{"formula": "F₆MoNaRb", "sg": "P312, No. 149", "xc": "SevenNet-0 (machine-learned potential)", "elastic tensor component C44 [GPa]": 7.45, "VRH Poisson's ratio": 0.339, "speed of sound (longitudinal, polycrystalline) [km/s]": 3.033, "S-wave velocity of the polycrystalline material [km/s]": 1.497, "Debye temperature from elastic constants [K]": 185.3}
{"formula": "Ti3Zr3VBi2", "sg": "P-62m", "xc": "PET-OMat-S (machine-learned potential)", "elastic tensor component C44 [GPa]": 63.91, "VRH Poisson's ratio": 0.317, "speed of sound (longitudinal, polycrystalline) [km/s]": 4.311, "S-wave velocity of the polycrystalline material [km/s]": 2.234, "Debye temperature from elastic constants [K]": 269.4}
{"formula": "F₆HfInNa", "sg": "P312, No. 149", "xc": "PET-OMat-S (machine-learned potential)", "elastic tensor component C44 [GPa]": 7.61, "VRH Poisson's ratio": 0.339, "speed of sound (longitudinal, polycrystalline) [km/s]": 2.716, "S-wave velocity of the polycrystalline material [km/s]": 1.342, "Debye temperature from elastic constants [K]": 167.0}
{"formula": "HfNbNiRu", "sg": "P4mm, No. 99", "xc": "SevenNet-l3i5 (machine-learned potential)", "elastic tensor component C44 [GPa]": 4.36, "VRH Poisson's ratio": 0.467}
{"formula": "In7PBi4Sb2", "sg": "R3m", "xc": "SevenNet-l3i5 (machine-learned potential)", "elastic tensor component C44 [GPa]": 10.80, "VRH Poisson's ratio": 0.373, "speed of sound (longitudinal, polycrystalline) [km/s]": 2.967, "S-wave velocity of the polycrystalline material [km/s]": 1.336, "Debye temperature from elastic constants [K]": 134.2}
{"formula": "Cu₂MgS₄Si", "sg": "I4̄2m, No. 121", "xc": "PET-OMat-S (machine-learned potential)", "elastic tensor component C44 [GPa]": 41.15, "VRH Poisson's ratio": 0.327, "speed of sound (longitudinal, polycrystalline) [km/s]": 5.845, "S-wave velocity of the polycrystalline material [km/s]": 2.963, "Debye temperature from elastic constants [K]": 371.1}
{"formula": "HfMoPdTi", "sg": "P4mm, No. 99", "xc": "PET-OMat-S (machine-learned potential)", "elastic tensor component C44 [GPa]": 43.22, "VRH Poisson's ratio": 0.354, "speed of sound (longitudinal, polycrystalline) [km/s]": 4.589, "S-wave velocity of the polycrystalline material [km/s]": 2.181, "Debye temperature from elastic constants [K]": 283.8}
{"formula": "O₃Ti₂", "sg": "Ia3̄, No. 206", "case": "keeping the Mn₂O₃ lattice", "xc": "r2SCAN", "elastic tensor component C44 [GPa]": 63.50, "largest local spin magnetic moment μ_spin [Bohr magnetons]": 0.744, "VRH Poisson's ratio": 0.371, "speed of sound (longitudinal, polycrystalline) [km/s]": 8.248, "S-wave velocity of the polycrystalline material [km/s]": 3.731, "Debye temperature from elastic constants [K]": 573.7, "measured": "unstrained O3Ti2 (R-3c): Debye temperature 674 K (calorimetric, specific heat); unstrained O3Ti2 (α-Al2O3 type, R-3c): Poisson's ratio 0.303 (300 K, Hill average of single-crystal constants, ultrasonic pulse), longitudinal speed of sound 8.535 km/s (296 K, Hill average of single-crystal constants, ultrasonic pulse), transverse speed of sound 4.529 km/s (300 K, Hill average of single-crystal constants, ultrasonic pulse)"}
{"formula": "HfMo7", "sg": "P4/mmm", "xc": "MACE-MPA-0 (machine-learned potential)", "elastic tensor component C44 [GPa]": 83.05, "VRH Poisson's ratio": 0.338, "speed of sound (longitudinal, polycrystalline) [km/s]": 6.306, "S-wave velocity of the polycrystalline material [km/s]": 3.120, "Debye temperature from elastic constants [K]": 411.5}
{"formula": "Al₄CoNiW₂", "sg": "P4/mmm, No. 123", "xc": "MACE-MPA-0 (machine-learned potential)", "elastic tensor component C44 [GPa]": 104.1, "VRH Poisson's ratio": 0.347, "speed of sound (longitudinal, polycrystalline) [km/s]": 5.511, "S-wave velocity of the polycrystalline material [km/s]": 2.670, "Debye temperature from elastic constants [K]": 376.6}
{"formula": "Mg5Be2Se3Te4", "sg": "R3m", "xc": "PET-OMat-S+D3(BJ) (machine-learned potential)", "elastic tensor component C44 [GPa]": 9.55, "VRH Poisson's ratio": 0.353, "speed of sound (longitudinal, polycrystalline) [km/s]": 4.118, "S-wave velocity of the polycrystalline material [km/s]": 1.963, "Debye temperature from elastic constants [K]": 220.2}
{"formula": "MgPt₉Ti₂", "sg": "P4/mmm, No. 123", "xc": "EAM (force field)", "elastic tensor component C44 [GPa]": 60.16, "VRH Poisson's ratio": 0.398, "speed of sound (longitudinal, polycrystalline) [km/s]": 4.036, "S-wave velocity of the polycrystalline material [km/s]": 1.661, "Debye temperature from elastic constants [K]": 224.3}
{"formula": "SrTe₃", "sg": "P4̄2₁m, No. 113", "xc": "MACE-MPA-0 (machine-learned potential)", "elastic tensor component C44 [GPa]": 9.06, "VRH Poisson's ratio": 0.361, "speed of sound (longitudinal, polycrystalline) [km/s]": 2.754, "S-wave velocity of the polycrystalline material [km/s]": 1.286, "Debye temperature from elastic constants [K]": 132.3}
{"formula": "Hf3PdCoAgAl3", "sg": "P-6", "xc": "PET-OMat-S (machine-learned potential)", "elastic tensor component C44 [GPa]": 85.11, "VRH Poisson's ratio": 0.314, "speed of sound (longitudinal, polycrystalline) [km/s]": 4.548, "S-wave velocity of the polycrystalline material [km/s]": 2.368, "Debye temperature from elastic constants [K]": 305.7}
{"formula": "Ni₃Si₂Y", "sg": "P6/mmm, No. 191", "xc": "PET-OMat-S (machine-learned potential)", "elastic tensor component C44 [GPa]": 81.01, "VRH Poisson's ratio": 0.287, "speed of sound (longitudinal, polycrystalline) [km/s]": 6.264, "S-wave velocity of the polycrystalline material [km/s]": 3.426, "Debye temperature from elastic constants [K]": 472.9}
{"formula": "F₃Gd", "sg": "P6₃/m, No. 176", "xc": "PBEsol", "elastic tensor component C44 [GPa]": 46.10, "VRH Poisson's ratio": 0.294, "speed of sound (longitudinal, polycrystalline) [km/s]": 4.183, "S-wave velocity of the polycrystalline material [km/s]": 2.259, "Debye temperature from elastic constants [K]": 312.0}
{"formula": "Mo₃TaV₂", "sg": "I4/mmm, No. 139", "xc": "PET-MAD-S 1.6 (machine-learned potential)", "elastic tensor component C44 [GPa]": 51.21, "VRH Poisson's ratio": 0.336, "speed of sound (longitudinal, polycrystalline) [km/s]": 5.006, "S-wave velocity of the polycrystalline material [km/s]": 2.486, "Debye temperature from elastic constants [K]": 334.1}
{"formula": "C₈Sc₃Ti₅", "sg": "R3̄m, No. 166", "xc": "PET-OMat-S (machine-learned potential)", "elastic tensor component C44 [GPa]": 130.0, "VRH Poisson's ratio": 0.254, "speed of sound (longitudinal, polycrystalline) [km/s]": 9.032, "S-wave velocity of the polycrystalline material [km/s]": 5.185, "Debye temperature from elastic constants [K]": 769.5}
{"formula": "HgMg₇S₆Se₂", "sg": "P3m1, No. 156", "xc": "PET-OMat-S (machine-learned potential)", "elastic tensor component C44 [GPa]": 15.10, "VRH Poisson's ratio": 0.348, "speed of sound (longitudinal, polycrystalline) [km/s]": 4.924, "S-wave velocity of the polycrystalline material [km/s]": 2.379, "Debye temperature from elastic constants [K]": 274.1}
{"formula": "Cd₃S₆Te₂Zn₅", "sg": "P3m1, No. 156", "xc": "Stillinger-Weber (force field)", "elastic tensor component C44 [GPa]": 30.06, "VRH Poisson's ratio": 0.310, "speed of sound (longitudinal, polycrystalline) [km/s]": 5.309, "S-wave velocity of the polycrystalline material [km/s]": 2.787, "Debye temperature from elastic constants [K]": 322.6}
{"formula": "LaN₂Zr", "sg": "P4/mmm, No. 123", "xc": "PET-OMat-S (machine-learned potential)", "elastic tensor component C44 [GPa]": 98.33, "VRH Poisson's ratio": 0.254, "speed of sound (longitudinal, polycrystalline) [km/s]": 6.519, "S-wave velocity of the polycrystalline material [km/s]": 3.742, "Debye temperature from elastic constants [K]": 499.0}
{"formula": "Co₃PbZn₂", "sg": "P3̄m1, No. 164", "xc": "PET-OMat-S (machine-learned potential)", "elastic tensor component C44 [GPa]": 48.29, "VRH Poisson's ratio": 0.339, "speed of sound (longitudinal, polycrystalline) [km/s]": 4.496, "S-wave velocity of the polycrystalline material [km/s]": 2.218, "Debye temperature from elastic constants [K]": 311.2}
{"formula": "CaLaIr3Rh", "sg": "R-3m", "xc": "PET-MAD-S 1.6 (machine-learned potential)", "elastic tensor component C44 [GPa]": 49.27, "VRH Poisson's ratio": 0.349, "speed of sound (longitudinal, polycrystalline) [km/s]": 4.175, "S-wave velocity of the polycrystalline material [km/s]": 2.008, "Debye temperature from elastic constants [K]": 254.4}
{"formula": "BaCaSb", "sg": "P4/nmm, No. 129", "xc": "PET-MAD-S 1.6 (machine-learned potential)", "elastic tensor component C44 [GPa]": 16.67, "VRH Poisson's ratio": 0.246, "speed of sound (longitudinal, polycrystalline) [km/s]": 3.539, "S-wave velocity of the polycrystalline material [km/s]": 2.055, "Debye temperature from elastic constants [K]": 203.6}